NaHf2VF11 (C2/m): theory against experiment

Volume. Calculations give 14.34 Å³/atom with r2SCAN+U, 14.84 Å³/atom with PBE and 14.29 Å³/atom with r2SCAN. In the lab it is 14.25 Å³/atom (diffraction).